Relaxed structures from a DFT study of K on Mo's site in MoSe2 (P63/mmc)

They can include metastable forms and reference structures, such as a clean host or a free molecule. Learned potentials proposed many of the starting structures, and made any amorphous part.

A periodic cell (KMo17Se36, charge -3, atomic moments summing to 1.7 μB), relaxed in r2SCAN+rVV10:
54
Lattice="9.916 0 0 4.958 8.5875 0 0 0 13.0926" pbc="T T T"
Se 1.87 0.823 1.485
Se 8.081 0.852 1.504
Se 9.913 4.085 1.487
Se 4.974 0.935 1.559
Se 6.632 3.804 1.647
Se 4.955 6.697 1.646
Se 8.288 6.7 1.584
Se 11.559 6.714 1.565
Se 3.248 3.784 1.663
Mo 3.398 1.798 3.271
Mo 6.532 1.846 3.268
K 9.947 1.933 3.267
Mo 4.947 4.762 3.27
Mo 8.269 4.88 3.271
Mo 11.521 4.908 3.269
Mo 6.696 7.582 3.269
Mo 9.931 7.648 3.27
Mo 13.139 7.593 3.272
Se 3.248 3.785 4.877
Se 6.632 3.803 4.89
Se 4.957 6.697 4.897
Se 8.086 0.85 5.034
Se 4.978 0.933 4.981
Se 8.287 6.7 4.956
Se 11.559 6.709 4.975
Se 1.871 0.825 5.05
Se 9.911 4.08 5.055
Se 4.957 4.771 8.147
Se 3.306 1.909 8.155
Se 6.61 1.908 8.155
Se 9.917 1.909 8.152
Se 8.259 4.77 8.153
Se 11.569 4.771 8.152
Se 6.607 7.631 8.155
Se 9.913 7.635 8.155
Se 13.222 7.636 8.15
Mo 1.657 0.954 9.816
Mo 4.96 0.96 9.818
Mo 8.267 0.957 9.816
Mo 3.311 3.821 9.816
Mo 6.608 3.819 9.816
Mo 9.918 3.823 9.816
Mo 4.958 6.678 9.816
Mo 8.261 6.679 9.816
Mo 11.574 6.681 9.814
Se 3.305 1.908 11.481
Se 6.613 1.906 11.482
Se 9.917 1.909 11.48
Se 4.958 4.769 11.485
Se 8.259 4.769 11.477
Se 11.571 4.771 11.477
Se 6.607 7.631 11.479
Se 9.916 7.63 11.477
Se 13.222 7.633 11.477

A periodic cell (KMo17Se36, charge -1), relaxed in r2SCAN+rVV10 with forces of up to 0.11 eV/Å left:
54
Lattice="9.916 0 0 4.958 8.5875 0 0 0 13.0926" pbc="T T T"
Se 1.984 0.718 1.44
Se 9.885 4.239 1.443
Se 8 0.797 1.459
Se 4.968 0.932 1.591
Se 6.605 3.802 1.64
Se 4.942 6.662 1.637
Se 8.313 6.713 1.586
Se 11.553 6.707 1.595
Se 3.185 3.746 1.692
K 9.99 1.962 2.968
Mo 8.237 4.89 3.249
Mo 6.689 7.546 3.243
Mo 3.39 1.771 3.32
Mo 6.551 1.851 3.277
Mo 4.919 4.738 3.281
Mo 11.497 4.913 3.318
Mo 13.156 7.601 3.272
Mo 9.938 7.651 3.297
Se 8.198 0.913 4.929
Se 3.23 3.774 4.916
Se 6.624 3.809 4.897
Se 4.958 6.679 4.899
Se 1.815 0.836 4.965
Se 5.009 0.939 5.005
Se 9.898 4.031 4.981
Se 8.278 6.691 4.985
Se 11.583 6.733 4.998
Se 3.302 1.903 8.149
Se 4.955 4.768 8.142
Se 11.564 4.77 8.147
Se 13.221 7.637 8.15
Se 6.614 1.905 8.151
Se 9.917 1.907 8.155
Se 8.261 4.768 8.152
Se 6.608 7.634 8.154
Se 9.915 7.633 8.152
Mo 1.655 0.954 9.816
Mo 4.962 0.958 9.807
Mo 8.267 0.957 9.815
Mo 3.308 3.818 9.801
Mo 6.608 3.817 9.806
Mo 9.918 3.822 9.813
Mo 4.958 6.676 9.805
Mo 8.263 6.679 9.808
Mo 11.573 6.68 9.807
Se 3.31 1.91 11.464
Se 6.608 1.908 11.469
Se 9.916 1.91 11.479
Se 4.953 4.766 11.468
Se 8.253 4.77 11.464
Se 11.576 4.771 11.463
Se 6.605 7.623 11.466
Se 9.917 7.63 11.465
Se 13.222 7.627 11.466

A periodic cell (KMo17Se36, charge -1, atomic moments summing to 1.7 μB), relaxed in r2SCAN+rVV10 with forces of up to 0.11 eV/Å left:
54
Lattice="9.916 0 0 4.958 8.5875 0 0 0 13.0926" pbc="T T T"
Se 1.866 0.82 1.513
Se 8.046 0.827 1.501
Se 9.905 4.077 1.524
Se 4.955 0.941 1.59
Se 3.294 3.814 1.637
Se 6.644 3.808 1.639
Se 4.963 6.717 1.64
Se 8.292 6.699 1.557
Se 11.551 6.687 1.582
Mo 3.355 1.855 3.265
Mo 6.548 1.853 3.267
K 9.908 1.902 3.306
Mo 4.966 4.776 3.267
Mo 11.546 4.848 3.268
Mo 8.283 4.888 3.271
Mo 6.722 7.592 3.266
Mo 9.909 7.627 3.265
Mo 13.133 7.603 3.265
Se 4.955 0.937 4.94
Se 3.295 3.811 4.897
Se 6.642 3.806 4.896
Se 4.963 6.718 4.892
Se 11.551 6.688 4.948
Se 1.892 0.802 5.032
Se 9.906 4.1 5.033
Se 8.296 6.699 4.975
Se 8.02 0.813 5.052
Se 3.306 1.908 8.157
Se 6.609 1.907 8.156
Se 9.917 1.907 8.155
Se 4.957 4.771 8.155
Se 8.26 4.771 8.155
Se 11.569 4.772 8.154
Se 6.609 7.633 8.158
Se 9.915 7.634 8.158
Se 13.22 7.633 8.155
Mo 1.659 0.957 9.817
Mo 4.962 0.96 9.816
Mo 8.266 0.957 9.815
Mo 3.31 3.821 9.816
Mo 6.613 3.82 9.816
Mo 9.92 3.824 9.813
Mo 4.961 6.682 9.817
Mo 8.264 6.682 9.816
Mo 11.575 6.682 9.816
Se 3.306 1.908 11.478
Se 6.61 1.907 11.477
Se 9.915 1.91 11.475
Se 4.958 4.77 11.477
Se 8.263 4.77 11.473
Se 11.569 4.771 11.474
Se 6.61 7.632 11.477
Se 9.916 7.632 11.473
Se 13.22 7.634 11.476

A periodic cell (KMo17Se36, charge -1, atomic moments summing to 3.3 μB), relaxed in r2SCAN+rVV10:
54
Lattice="9.916 0 0 4.958 8.5875 0 0 0 13.0926" pbc="T T T"
Se 1.964 0.775 1.447
Se 7.941 0.754 1.431
Se 9.924 4.198 1.457
Se 4.957 0.924 1.594
Se 8.294 6.7 1.582
Se 11.539 6.697 1.576
Se 3.282 3.801 1.665
Se 6.637 3.798 1.662
Se 4.96 6.706 1.666
K 9.89 1.898 3.006
Mo 3.369 1.84 3.298
Mo 6.528 1.844 3.29
Mo 4.96 4.766 3.292
Mo 8.276 4.873 3.286
Mo 11.551 4.864 3.3
Mo 6.707 7.594 3.285
Mo 9.917 7.629 3.289
Mo 13.126 7.583 3.29
Se 3.289 3.804 4.924
Se 6.64 3.801 4.919
Se 4.963 6.709 4.916
Se 1.776 0.878 4.979
Se 4.96 0.931 4.985
Se 8.137 0.876 4.979
Se 9.917 3.976 4.977
Se 8.288 6.694 4.994
Se 11.553 6.696 4.994
Se 3.304 1.906 8.143
Se 6.614 1.906 8.143
Se 9.917 1.908 8.146
Se 4.958 4.771 8.134
Se 8.265 4.769 8.145
Se 11.566 4.769 8.142
Se 6.61 7.635 8.144
Se 9.916 7.634 8.147
Se 13.223 7.637 8.142
Mo 1.657 0.957 9.806
Mo 4.962 0.959 9.801
Mo 8.268 0.957 9.806
Mo 3.312 3.82 9.797
Mo 6.61 3.82 9.797
Mo 9.92 3.819 9.806
Mo 4.961 6.677 9.798
Mo 8.265 6.681 9.801
Mo 11.574 6.682 9.8
Se 3.31 1.912 11.459
Se 6.61 1.912 11.459
Se 9.917 1.908 11.469
Se 4.958 4.769 11.462
Se 8.257 4.769 11.457
Se 11.577 4.771 11.456
Se 6.607 7.627 11.457
Se 9.917 7.632 11.458
Se 13.224 7.628 11.457

A periodic cell (KMo17Se36, charge +1), relaxed in r2SCAN+rVV10:
54
Lattice="9.916 0 0 4.958 8.5875 0 0 0 13.0926" pbc="T T T"
Se 7.838 0.7 1.433
Se 2.146 0.619 1.457
Se 9.882 4.428 1.478
Se 4.983 0.937 1.618
Se 8.323 6.719 1.559
Se 11.562 6.724 1.611
Se 3.222 3.764 1.712
Se 6.609 3.792 1.704
Se 4.937 6.672 1.701
K 9.962 1.94 2.594
Mo 6.532 1.851 3.348
Mo 8.21 4.914 3.331
Mo 6.693 7.516 3.324
Mo 9.924 7.64 3.333
Mo 13.143 7.584 3.341
Mo 3.4 1.802 3.372
Mo 4.927 4.741 3.357
Mo 11.535 4.91 3.366
Se 1.711 0.893 4.902
Se 8.286 0.963 4.867
Se 9.893 3.917 4.908
Se 3.232 3.776 4.984
Se 6.641 3.802 4.981
Se 4.959 6.699 4.981
Se 4.987 0.927 5.059
Se 8.288 6.703 5.069
Se 11.563 6.722 5.058
Se 3.3 1.904 8.162
Se 6.616 1.903 8.161
Se 9.915 1.909 8.171
Se 4.953 4.766 8.152
Se 8.268 4.764 8.162
Se 11.561 4.767 8.163
Se 6.609 7.641 8.164
Se 9.918 7.636 8.168
Se 13.218 7.64 8.162
Mo 1.653 0.96 9.829
Mo 4.964 0.962 9.817
Mo 8.269 0.958 9.828
Mo 3.309 3.819 9.813
Mo 6.608 3.819 9.809
Mo 9.918 3.821 9.829
Mo 4.96 6.678 9.808
Mo 8.266 6.679 9.813
Mo 11.572 6.681 9.817
Se 3.311 1.913 11.473
Se 6.607 1.916 11.472
Se 9.916 1.909 11.497
Se 4.956 4.769 11.473
Se 8.249 4.771 11.469
Se 11.575 4.773 11.472
Se 6.604 7.621 11.466
Se 9.915 7.631 11.471
Se 13.226 7.623 11.469

A periodic cell (KMo17Se36, charge -2, atomic moments summing to 0.9 μB), relaxed in r2SCAN+rVV10:
54
Lattice="9.916 0 0 4.958 8.5875 0 0 0 13.0926" pbc="T T T"
Se 1.878 0.807 1.499
Se 8.069 0.842 1.515
Se 9.901 4.096 1.507
Se 4.966 0.941 1.578
Se 6.636 3.804 1.645
Se 4.957 6.702 1.642
Se 8.295 6.701 1.567
Se 11.558 6.701 1.578
Se 3.26 3.792 1.657
Mo 3.375 1.813 3.27
Mo 6.543 1.851 3.271
K 9.941 1.926 3.266
Mo 4.955 4.768 3.27
Mo 8.266 4.9 3.273
Mo 11.522 4.885 3.271
Mo 6.714 7.57 3.266
Mo 9.921 7.64 3.271
Mo 13.143 7.6 3.27
Se 3.26 3.792 4.884
Se 6.634 3.803 4.896
Se 4.959 6.703 4.897
Se 1.878 0.809 5.033
Se 8.072 0.842 5.023
Se 4.968 0.939 4.964
Se 9.9 4.091 5.038
Se 8.293 6.704 4.973
Se 11.56 6.699 4.963
Se 3.306 1.909 8.156
Se 6.61 1.909 8.156
Se 9.917 1.908 8.154
Se 4.956 4.771 8.151
Se 8.259 4.771 8.155
Se 11.569 4.771 8.154
Se 6.608 7.632 8.158
Se 9.915 7.635 8.157
Se 13.221 7.634 8.154
Mo 1.658 0.955 9.817
Mo 4.96 0.96 9.816
Mo 8.265 0.957 9.816
Mo 3.309 3.82 9.816
Mo 6.61 3.819 9.816
Mo 9.918 3.823 9.815
Mo 4.959 6.679 9.815
Mo 8.262 6.68 9.816
Mo 11.574 6.68 9.816
Se 3.306 1.908 11.478
Se 6.611 1.907 11.478
Se 9.916 1.91 11.478
Se 4.957 4.769 11.481
Se 8.26 4.77 11.473
Se 11.571 4.771 11.475
Se 6.608 7.63 11.477
Se 9.917 7.631 11.475
Se 13.222 7.632 11.475

A periodic cell (KMo17Se36, charge -2, atomic moments summing to 2.5 μB), relaxed in r2SCAN+rVV10 with forces of up to 0.11 eV/Å left:
54
Lattice="9.916 0 0 4.958 8.5875 0 0 0 13.0926" pbc="T T T"
Se 1.871 0.821 1.492
Se 8.056 0.835 1.486
Se 9.909 4.085 1.498
Se 4.966 0.934 1.579
Se 3.276 3.802 1.648
Se 6.639 3.806 1.646
Se 4.961 6.71 1.649
Se 8.289 6.7 1.575
Se 11.554 6.703 1.579
Mo 3.372 1.835 3.27
Mo 6.54 1.847 3.269
K 9.92 1.914 3.267
Mo 4.955 4.768 3.27
Mo 8.28 4.875 3.271
Mo 11.539 4.868 3.271
Mo 6.708 7.596 3.27
Mo 9.919 7.636 3.271
Mo 13.131 7.602 3.272
Se 3.277 3.801 4.893
Se 6.639 3.805 4.893
Se 4.961 6.71 4.894
Se 1.871 0.819 5.043
Se 4.969 0.932 4.961
Se 9.91 4.078 5.045
Se 8.291 6.697 4.966
Se 11.554 6.7 4.963
Se 8.059 0.835 5.053
Se 3.306 1.907 8.155
Se 6.611 1.906 8.154
Se 9.917 1.908 8.155
Se 4.957 4.771 8.151
Se 8.261 4.77 8.153
Se 11.569 4.771 8.152
Se 6.608 7.633 8.155
Se 9.914 7.633 8.157
Se 13.221 7.636 8.151
Mo 1.659 0.956 9.817
Mo 4.962 0.96 9.817
Mo 8.267 0.957 9.816
Mo 3.311 3.821 9.816
Mo 6.612 3.82 9.815
Mo 9.92 3.824 9.815
Mo 4.96 6.681 9.816
Mo 8.263 6.681 9.816
Mo 11.575 6.682 9.815
Se 3.305 1.907 11.48
Se 6.612 1.907 11.48
Se 9.916 1.909 11.477
Se 4.958 4.769 11.48
Se 8.261 4.769 11.476
Se 11.569 4.771 11.476
Se 6.609 7.632 11.479
Se 9.915 7.631 11.475
Se 13.22 7.634 11.477

A periodic cell (KMo17Se36, atomic moments summing to 0.8 μB), relaxed in r2SCAN+rVV10:
54
Lattice="9.916 0 0 4.958 8.5875 0 0 0 13.0926" pbc="T T T"
Se 2.086 0.627 1.456
Se 7.976 0.786 1.458
Se 9.852 4.369 1.464
Se 8.347 6.733 1.539
Se 4.998 0.944 1.627
Se 11.578 6.725 1.629
Se 3.184 3.746 1.725
Se 6.596 3.811 1.677
Se 4.945 6.66 1.676
K 10.042 1.987 2.805
Mo 6.576 1.872 3.315
Mo 4.921 4.743 3.326
Mo 8.198 4.929 3.301
Mo 6.71 7.495 3.296
Mo 13.178 7.616 3.311
Mo 9.943 7.651 3.325
Mo 3.407 1.775 3.362
Mo 11.506 4.926 3.361
Se 1.788 0.84 4.944
Se 8.287 0.966 4.898
Se 4.966 6.686 4.949
Se 5.033 0.942 5.034
Se 3.229 3.775 4.962
Se 6.626 3.816 4.951
Se 9.887 3.999 4.954
Se 11.596 6.749 5.032
Se 8.302 6.703 5.058
Se 3.312 1.909 8.158
Se 6.628 1.912 8.159
Se 9.928 1.916 8.166
Se 4.964 4.774 8.15
Se 8.274 4.773 8.161
Se 11.573 4.776 8.158
Se 6.619 7.644 8.163
Se 9.93 7.643 8.162
Se 13.233 7.647 8.159
Mo 1.666 0.964 9.825
Mo 4.975 0.967 9.814
Mo 8.28 0.966 9.825
Mo 3.319 3.825 9.81
Mo 6.618 3.825 9.811
Mo 9.929 3.828 9.823
Mo 4.969 6.683 9.809
Mo 8.277 6.688 9.813
Mo 11.586 6.689 9.814
Se 3.322 1.918 11.471
Se 6.619 1.919 11.474
Se 9.929 1.917 11.49
Se 4.964 4.773 11.473
Se 8.262 4.778 11.466
Se 11.587 4.779 11.47
Se 6.616 7.628 11.467
Se 9.93 7.64 11.47
Se 13.236 7.633 11.471

A periodic cell (KMo17Se36, atomic moments summing to 2.5 μB), relaxed in r2SCAN+rVV10:
54
Lattice="9.916 0 0 4.958 8.5875 0 0 0 13.0926" pbc="T T T"
Se 7.908 0.73 1.42
Se 2.024 0.685 1.453
Se 9.878 4.306 1.468
Se 4.959 0.929 1.638
Se 8.307 6.703 1.559
Se 11.542 6.689 1.614
Se 3.28 3.798 1.677
Se 6.634 3.793 1.684
Se 4.956 6.702 1.685
K 9.934 1.933 2.844
Mo 3.362 1.85 3.318
Mo 6.547 1.842 3.318
Mo 4.958 4.763 3.315
Mo 8.251 4.9 3.318
Mo 11.558 4.857 3.322
Mo 6.724 7.562 3.309
Mo 9.905 7.615 3.315
Mo 13.131 7.599 3.307
Se 1.733 0.873 4.934
Se 8.195 0.909 4.927
Se 9.894 3.948 4.941
Se 4.96 6.711 4.938
Se 4.954 0.938 4.997
Se 3.29 3.805 4.952
Se 6.636 3.801 4.951
Se 8.287 6.696 5.046
Se 11.56 6.691 5.009
Se 3.3 1.904 8.139
Se 6.615 1.902 8.136
Se 9.916 1.907 8.145
Se 4.956 4.769 8.13
Se 8.268 4.767 8.139
Se 11.562 4.766 8.139
Se 6.61 7.639 8.14
Se 9.918 7.635 8.142
Se 13.22 7.638 8.136
Mo 1.656 0.958 9.804
Mo 4.962 0.96 9.793
Mo 8.267 0.956 9.803
Mo 3.31 3.818 9.79
Mo 6.61 3.818 9.786
Mo 9.919 3.818 9.802
Mo 4.96 6.678 9.787
Mo 8.266 6.681 9.791
Mo 11.575 6.681 9.793
Se 8.252 4.77 11.445
Se 11.577 4.771 11.449
Se 6.607 7.622 11.447
Se 13.225 7.623 11.449
Se 3.311 1.912 11.452
Se 6.606 1.913 11.451
Se 9.915 1.908 11.469
Se 4.958 4.768 11.45
Se 9.918 7.632 11.45

A periodic cell (KMo17Se36, charge -5), relaxed in r2SCAN+rVV10:
54
Lattice="9.916 0 0 4.958 8.5875 0 0 0 13.0926" pbc="T T T"
Se 1.857 0.85 1.498
Se 8.079 0.851 1.472
Se 9.929 4.059 1.499
Se 4.978 0.943 1.564
Se 6.643 3.813 1.642
Se 8.293 6.704 1.589
Se 11.573 6.712 1.573
Se 3.284 3.804 1.656
Se 4.972 6.71 1.655
Mo 3.403 1.831 3.272
Mo 6.536 1.858 3.266
K 9.911 1.906 3.274
Mo 4.968 4.774 3.273
Mo 8.292 4.878 3.268
Mo 11.551 4.893 3.272
Mo 6.71 7.601 3.278
Mo 9.936 7.648 3.273
Mo 13.148 7.59 3.28
Se 3.283 3.804 4.889
Se 6.65 3.81 4.888
Se 4.971 6.702 4.907
Se 4.984 0.942 4.978
Se 9.928 4.054 5.045
Se 8.296 6.699 4.957
Se 11.57 6.705 4.975
Se 1.863 0.847 5.051
Se 8.081 0.845 5.074
Se 4.975 4.783 8.135
Se 6.617 7.631 8.15
Se 13.235 7.646 8.143
Se 3.32 1.918 8.153
Se 6.626 1.914 8.151
Se 9.933 1.92 8.155
Se 8.268 4.777 8.15
Se 11.585 4.779 8.152
Se 9.93 7.643 8.151
Mo 1.677 0.953 9.816
Mo 4.973 0.968 9.82
Mo 8.28 0.964 9.818
Mo 3.334 3.833 9.819
Mo 6.615 3.825 9.818
Mo 9.928 3.84 9.821
Mo 4.967 6.681 9.819
Mo 8.272 6.686 9.819
Mo 11.587 6.686 9.818
Se 3.32 1.917 11.487
Se 6.628 1.914 11.494
Se 9.934 1.918 11.482
Se 4.977 4.78 11.502
Se 8.263 4.778 11.486
Se 11.587 4.78 11.483
Se 6.618 7.636 11.488
Se 9.932 7.642 11.486
Se 13.234 7.644 11.485

A periodic cell (KMo17Se36, charge -4, atomic moments summing to 0.8 μB), relaxed in r2SCAN+rVV10 with forces of up to 0.10 eV/Å left:
54
Lattice="9.916 0 0 4.958 8.5875 0 0 0 13.0926" pbc="T T T"
Se 1.855 0.835 1.498
Se 8.069 0.846 1.5
Se 9.906 4.038 1.497
Se 4.96 0.94 1.573
Se 6.616 3.812 1.636
Se 8.289 6.681 1.575
Se 11.543 6.687 1.562
Se 3.269 3.803 1.653
Se 4.953 6.729 1.656
Mo 3.383 1.841 3.271
Mo 6.525 1.868 3.265
K 9.92 1.901 3.293
Mo 4.95 4.783 3.269
Mo 8.258 4.864 3.268
Mo 11.532 4.878 3.269
Mo 6.728 7.596 3.271
Mo 9.918 7.623 3.268
Mo 13.1 7.592 3.273
Se 3.269 3.803 4.888
Se 6.62 3.81 4.895
Se 4.955 6.725 4.891
Se 4.966 0.935 4.963
Se 8.29 6.679 4.96
Se 11.542 6.683 4.975
Se 1.874 0.825 5.058
Se 8.056 0.834 5.053
Se 9.905 4.051 5.055
Se 9.918 1.909 8.149
Se 4.959 4.775 8.14
Se 8.259 4.77 8.149
Se 11.57 4.769 8.148
Se 6.607 7.627 8.149
Se 13.222 7.635 8.146
Se 3.307 1.91 8.152
Se 6.611 1.908 8.153
Se 9.917 7.636 8.152
Mo 1.66 0.95 9.814
Mo 4.96 0.963 9.819
Mo 8.267 0.955 9.815
Mo 3.312 3.822 9.816
Mo 6.607 3.819 9.815
Mo 9.917 3.825 9.816
Mo 4.959 6.677 9.816
Mo 8.26 6.678 9.815
Mo 11.576 6.675 9.814
Se 3.305 1.908 11.482
Se 6.616 1.907 11.484
Se 9.918 1.907 11.479
Se 4.961 4.771 11.49
Se 8.256 4.769 11.481
Se 11.57 4.769 11.48
Se 6.609 7.63 11.481
Se 9.918 7.63 11.479
Se 13.222 7.633 11.48

A periodic cell (KMo17Se36, charge +1), relaxed in r2SCAN+rVV10:
54
Lattice="9.916 0 0 4.958 8.5875 0 0 0 13.0926" pbc="T T T"
Se 7.935 0.771 1.432
Se 8.367 6.759 1.395
Se 2.119 0.466 1.456
Se 9.717 4.489 1.467
Se 4.991 0.946 1.634
Se 11.569 6.726 1.637
Se 3.116 3.715 1.734
Se 6.535 3.803 1.681
Se 4.899 6.622 1.68
K 10.071 2.01 2.633
Mo 6.565 1.875 3.312
Mo 4.871 4.721 3.34
Mo 8.091 4.961 3.328
Mo 6.678 7.398 3.321
Mo 9.916 7.643 3.326
Mo 13.168 7.616 3.311
Mo 3.373 1.74 3.369
Mo 11.447 4.926 3.37
Se 8.337 1.001 4.842
Se 1.721 0.812 4.902
Se 9.82 3.964 4.913
Se 5.019 0.934 5.028
Se 3.169 3.748 4.969
Se 6.58 3.801 4.973
Se 4.924 6.665 4.971
Se 11.572 6.753 5.028
Se 8.286 6.703 5.104
Se 3.296 1.897 8.141
Se 6.614 1.899 8.143
Se 9.912 1.904 8.15
Se 4.943 4.758 8.134
Se 8.26 4.759 8.144
Se 11.557 4.763 8.142
Se 6.602 7.634 8.146
Se 9.918 7.633 8.147
Se 13.217 7.637 8.143
Mo 1.65 0.954 9.808
Mo 4.96 0.958 9.797
Mo 8.267 0.955 9.81
Mo 3.301 3.811 9.796
Mo 6.601 3.813 9.791
Mo 9.914 3.814 9.806
Mo 4.953 6.669 9.79
Mo 8.263 6.676 9.791
Mo 11.573 6.676 9.796
Se 8.243 4.765 11.442
Se 6.599 7.614 11.441
Se 9.917 7.629 11.446
Se 3.306 1.904 11.456
Se 6.603 1.91 11.456
Se 9.915 1.906 11.477
Se 4.948 4.76 11.455
Se 11.569 4.767 11.456
Se 13.223 7.619 11.453

A periodic cell (KMo37Se76, charge -3, atomic moments summing to 1.7 μB), relaxed in r2SCAN+rVV10:
114
Lattice="-11.5687 -8.5875 0 -13.2214 5.725 0 -6.6107 0 -13.0926" pbc="T T T"
Se -18.192 -4.446 -11.583
Se -29.477 -2.075 -11.585
Se -24.737 -4.805 -11.486
Se -26.336 -1.975 -11.501
Se -13.286 -1.966 -11.484
Se -10.021 -1.982 -11.49
Se -23.099 -1.927 -11.48
Se -19.857 -1.795 -11.489
Se -16.538 -1.788 -11.502
Se -8.52 0.801 -11.549
Se -24.847 0.91 -11.481
Se -11.67 0.894 -11.489
Se -21.519 0.995 -11.482
Se -18.208 1.019 -11.485
Se -14.885 0.951 -11.497
Se -16.451 3.756 -11.493
Se -21.436 -4.811 -11.441
Se -14.982 -4.835 -11.421
Se -19.853 3.877 -11.443
Mo -14.737 -6.819 -9.819
K -18.149 -6.66 -9.821
Mo -26.371 -3.867 -9.819
Mo -13.281 -3.866 -9.819
Mo -23.103 -3.839 -9.82
Mo -19.851 -3.663 -9.821
Mo -16.579 -3.628 -9.819
Mo -24.75 -0.994 -9.819
Mo -11.657 -1.014 -9.819
Mo -8.413 -1.031 -9.82
Mo -21.497 -0.894 -9.819
Mo -18.194 -0.865 -9.82
Mo -14.886 -0.925 -9.819
Mo -10.048 1.816 -9.82
Mo -23.215 1.871 -9.819
Mo -16.507 1.889 -9.82
Mo -13.261 1.881 -9.819
Mo -19.865 1.951 -9.819
Mo -18.061 4.679 -9.82
Se -21.435 -4.81 -8.199
Se -14.981 -4.835 -8.217
Se -11.625 -4.815 -8.157
Se -13.286 -1.966 -8.155
Se -23.099 -1.927 -8.159
Se -19.857 -1.796 -8.151
Se -6.632 -1.848 -8.197
Se -11.669 0.895 -8.151
Se -21.519 0.995 -8.157
Se -18.208 1.019 -8.155
Se -13.168 3.783 -8.152
Se -16.256 -7.8 -8.055
Se -18.191 -4.447 -8.057
Se -26.335 -1.975 -8.138
Se -10.02 -1.982 -8.149
Se -16.539 -1.788 -8.137
Se -8.518 0.803 -8.091
Se -14.885 0.951 -8.142
Se -16.451 3.757 -8.146
Se -18.177 -6.679 -4.951
Se -14.867 -6.679 -4.936
Se -11.566 -6.679 -4.921
Se -23.137 -3.813 -4.932
Se -19.837 -3.814 -4.938
Se -16.521 -3.815 -4.94
Se -13.219 -3.82 -4.931
Se -9.919 -3.819 -4.93
Se -21.488 -0.955 -4.93
Se -18.18 -0.953 -4.935
Se -14.871 -0.953 -4.932
Se -11.569 -0.955 -4.936
Se -8.262 -0.958 -4.94
Se -4.958 -0.958 -4.938
Se -19.832 1.909 -4.936
Se -16.527 1.91 -4.932
Se -13.222 1.911 -4.934
Se -9.918 1.912 -4.941
Se -14.874 4.774 -4.931
Mo -13.221 -7.633 -3.263
Mo -21.486 -4.769 -3.271
Mo -18.178 -4.768 -3.285
Mo -14.873 -4.77 -3.273
Mo -11.568 -4.769 -3.261
Mo -8.262 -4.77 -3.274
Mo -23.135 -1.909 -3.261
Mo -19.832 -1.908 -3.273
Mo -16.525 -1.909 -3.275
Mo -13.22 -1.909 -3.272
Mo -9.915 -1.907 -3.274
Mo -6.609 -1.909 -3.272
Mo -18.18 0.956 -3.273
Mo -14.873 0.956 -3.272
Mo -11.569 0.955 -3.275
Mo -8.262 0.954 -3.286
Mo -4.956 0.954 -3.282
Mo -16.527 3.818 -3.272
Mo -13.22 3.817 -3.274
Se -14.879 -6.678 -1.61
Se -11.568 -6.679 -1.595
Se -23.138 -3.82 -1.606
Se -19.829 -3.818 -1.615
Se -16.528 -3.818 -1.614
Se -13.225 -3.815 -1.606
Se -9.911 -3.813 -1.607
Se -6.612 -3.817 -1.61
Se -21.479 -0.951 -1.606
Se -18.177 -0.954 -1.614
Se -14.874 -0.953 -1.613
Se -11.568 -0.952 -1.612
Se -4.958 -0.951 -1.612
Se -8.262 -0.95 -1.617
Se -16.527 1.909 -1.612
Se -13.22 1.91 -1.61
Se -9.913 1.906 -1.618
Se -6.611 1.91 -1.625
Se -14.873 4.768 -1.606
